Simulation summary

Pd5BiSe (P4/mmm) by r2SCAN meta-GGA -> n(Pd 4d) per atom summed over filled states 9.3, Pd 4d-band center vs. E_F (occupied states) -2.80 eV, n(Bi 6s) per atom summed over filled states 1.8, Bi 6s-band center vs. E_F (occupied states) -11.16 eV, n(Bi 6p) per atom summed over filled states 3.0, Bi 6p-band center vs. E_F (occupied states) -4.27 eV
CdSSeZn (P3m1) by HSE06 hybrid DFT -> calculated band-gap energy 1.66 eV [experimental value: Cd0.5Zn0.5S0.5Se0.5 (wurtzite, P63mc): band gap = 2.43 eV (film, 300 K, optical transmission)]
K2Se3Ti (C2/c) by r²SCAN+rVV10 shifted to the HSE06 gap -> calculated absorption threshold measured from the band-gap energy 0.05 eV, E_onset (direct absorption, α = 10/μm) 1.86 eV, direct absorption coefficient at 589 nm 10 per μm, maximum theoretical PV efficiency for a 0.5-micrometer-thick absorber (direct absorption only) 26.0 %
barium tetrahydroaluminate (R-3m) by r2SCAN meta-GGA -> n(Ba 5p) per atom summed over filled states 6.0, band center ε_5p − E_VBM of occupied Ba states -11.38 eV, n(Al 3p) per atom summed over filled states 1.9, band center ε_3p − E_VBM of occupied Al states -1.45 eV, n(H 1s) per atom summed over filled states 1.3, band center ε_1s − E_VBM of occupied H states -1.82 eV